Simulation summary

cubic Na$_3$Sb (No. 225) by HSE06 → calculated band gap 1.13 eV; vs measured: Na3Sb (hexagonal, P63/mmc): band gap 1.1 eV (n-type photocathode)
rock-salt TlBr by GW (G0W0 from PBE) → calculated band gap 3.58 eV; vs measured: TlBr (Pm-3m): band gap 2.68 eV
Pb2ZrTiO6 (I4mm) by AM05 → calculated band gap 2.18 eV
trigonal FeGe$_2$SeTe$_2$ (No. 156) by r²SCAN (remark: not the ground state) → calculated band gap 0.00 eV
orthorhombic ordered Sc$_{0.625}$In$_{0.375}$N (No. 25), under uniaxial strain of +2.4% in the [010] direction, other dimensions fixed by r²SCAN → calculated band gap 1.36 eV
orthorhombic Bi$_4$In$_3$Ag$_5$ (No. 25), with the lattice vectors of Ag$_5$In$_3$Sb$_4$ by revPBE+D3(BJ) → calculated band gap 0.00 eV
rhombohedral SnMgO$_3$ (No. 155), +1.2% strain applied along the [11$\bar{2}$0] axis by HSE06@PBE → calculated band gap 3.88 eV; vs measured: SnMgO3 (phase not stated): optical gap 3.38 eV (film, direct allowed, spray-deposited from 1:1 Mg:Sn solution, annealed at 500 C, Tauc plot)
trigonal Cr$_2$Hf$_4$CN (No. 164) by optB88-vdW → calculated band gap 0.00 eV
Ca6N2PSb (P4/mmm) by PBEsol → calculated band gap 0.47 eV
cubic BiFeCaPbO$_6$ (No. 216), with the lattice vectors of PbCaFeNbO$_6$ by PBE → calculated band gap 0.00 eV
tetragonal Mo$_6$TaTi (No. 123), +3% strain applied along the [100] axis by PBE → calculated band gap 0.00 eV
HfZrPdPtSi2 (Pmc21, #26), biaxial ε∥ = +1.6%, (010) plane by PBE0 → calculated band gap 0.00 eV
pyrite-type NiAs$_2$ (No. 205) by HSE06 → calculated band gap 0.00 eV; vs measured: NiAs2 (β, rammelsbergite, marcasite type, Pnnm): band gap 0.05 eV (ceramic, thermal gap, approximate, from data at 400-500 K, resistivity vs temperature)
rhombohedral ordered Sn$_{0.3}$Ge$_{0.6}$Si$_{0.1}$ (No. 160), under biaxial strain of +0.5% in the (0001) plane by TPSS → calculated band gap 0.00 eV
rock-salt CsCl (No. 225), pressurized to 3 GPa by GW (G0W0 from LDA) → calculated band gap 7.71 eV; vs measured: CsCl (Pm-3m) at ambient pressure: band gap 8.3 eV
orthorhombic SnCoCu$_2$Se$_4$ (No. 42), under uniaxial strain of +3% in the [001] direction, other dimensions fixed by LDA → calculated band gap 0.00 eV